Computed values

TaW₂Au (P4/nmm, no. 129) by DFT-r2SCAN -> shear modulus μ 97 GPa, Young's modulus of elasticity 258 GPa
TiCr₂ (I4/mmm, no. 139) by DFT-r2SCAN -> highest magnetic moment on any atom 2.31 Bohr magnetons, magnetization 0.00 T, absolute spin polarisation at the Fermi level 0.00 %, energy gain of the FM state over the most stable alternative spin configuration -161 meV per magnetic atom
CaBi7V8O32 (P1) by DFT-r2SCAN -> atomic volume 13.2 Å3/atom
(C₃AsN₃F₈)₃(C₃AsN₃IF₇) (P1, no. 1), (11̄0) slab by r2SCAN+rVV10 -> surface energy γ 0.13 J m⁻²
argyrodite Cu₈SiS₆ by DFT-HSE06 -> Nv*K* for holes (HSE06) 1.0, smallest principal hole effective mass (HSE06) 1.02 m_0, HSE06 hole effective mass along the heaviest direction 2.56 m_0, smallest HSE06-calculated vertical energy distance from the hole band to the next band near the VB edge 0.11 eV, assured HSE06 complexity factor for holes 1.0, assured valence-band density of states effective mass at the HSE06 level 1.42 m_0
LiCu₂PS₄ (Pmn2₁, no. 31) by DFT-r2SCAN -> bulk modulus B0 27 GPa
Mg₄HfSn₄GeF₃₀ (P1̄, no. 2) by DFT-r2SCAN -> mass density 4.16 g cm⁻³, energy relative to competing phases 38 meV/atom, cohesive energy Ec 4.60 eV per atom
W₃Sb (P4/nmm, no. 129) by DFT-r2SCAN -> magnetization M 0.00 μB/atom
V2O5 (C2/m) by r2SCAN+U -> calculated band gap 2.15 eV; vs experimental value: V2O5 (Pmmn): optical gap = 2.31 eV (powder, diffuse reflectance)
Nd₂MgGeO₆ (P2₁/c, no. 14) by DFT-HSE06 -> E_f -2.91 eV per atom
(112̄0) Mg₃₂TeSe₂₅S₆ surface (P3m1, no. 156) by DFT-r2SCAN (remark: perhaps lowered by a distortion) -> surface energy γ 0.64 J m⁻²
LiNd₃CuTa(Te₂O₆)(SO₄)₄(TeO₃)₂ (P1, no. 1) by r2SCAN+U -> mass density 5.11 g cm⁻³
VW₄O₁₂ (Immm, no. 71), neutral missing O atom by DFT-r2SCAN -> vacancy-induced change in total magnetic moment 0.11 Bohr magnetons
NbFe₆Ge₆ (Immm, no. 71) by DFT-r2SCAN -> shear modulus μ 87 GPa, Young's modulus of elasticity 217 GPa
orthorhombic Sb₂O₃ (Pccn, no. 56) by r2SCANh -> calculated band gap 3.26 eV; vs experimental value: band gap = 3.32 eV (powder, UV-Vis diffuse reflectance)
Cs₂Te (Pnma, no. 62) by r2SCAN+rVV10 -> mass density 4.48 g cm⁻³, energy relative to competing phases -163 meV/atom, cohesive energy Ec 2.61 eV per atom; vs experimental value: density = 4.3 g/cm³ (pycnometric)
InAl2P3 (Cmc21), start: r²SCAN by GW (G0W0@r2SCAN) -> calculated band gap 2.78 eV
(001) CuInSiS₄ surface (I4̄, no. 82) by the study of adsorption in HSE06 (starting from r2SCAN+rVV10's structures) -> adsorption energy E_ads of H at the HSE06 level 1.43 eV
Ca₈Gd₁₅AgO₃₂ (C2/m, no. 12) by DFT-r2SCAN -> calculated band gap 0.87 eV
Cu16ReB15S32 (P-4) by r2SCANh -> calculated energy gap including spin-orbit interaction 1.57 eV, mass density 4.33 g cm⁻³, energy relative to competing phases 36 meV/atom
Ag2CdSiTe3Se (Cm), neutral Se vacancy by r2SCAN+rVV10 -> vacancy-induced change in total magnetic moment 0.00 Bohr magnetons
lanthanum orthoferrite (LaFeO₃), (001) slab by r2SCAN+U -> surface energy γ 1.26 J m⁻²
BaSnSb2 (I4/mcm), (211) surface by r2SCAN+rVV10 -> surface energy γ 0.56 J m⁻²
Cu16TcB15S32 (P-4) by r2SCANh -> calculated energy gap including spin-orbit interaction 1.61 eV, mass density 4.17 g cm⁻³, energy relative to competing phases 23 meV/atom